Calculated properties

| formula | space group | case | functional | remark | volume [Å³/atom] | measured |
|---|---|---|---|---|---|---|
| alpha-SnS | Pnma | - | BLYP | doubtful: it relaxed to a cell whose proportions differ from the given one's by over 8% | 31.7 | volume = 24.31 Å³/atom (diffraction) |
| ordered Cd0.5Hg0.5O | No. 59 | - | DFT (LDA) | - | 13.1 | Cd0.5Hg0.5O (C2/m): volume = 15.04 Å³/atom (diffraction) |
| ThGeSe | No. 139 | - | MACE-MPA-0 (machine-learned potential) | - | 24.1 | - |
| FeCu4S4 | No. 121 | uniaxial strain ∥ [001]: +1% | MACE-MPA-0 (machine-learned potential) | - | 16.8 | - |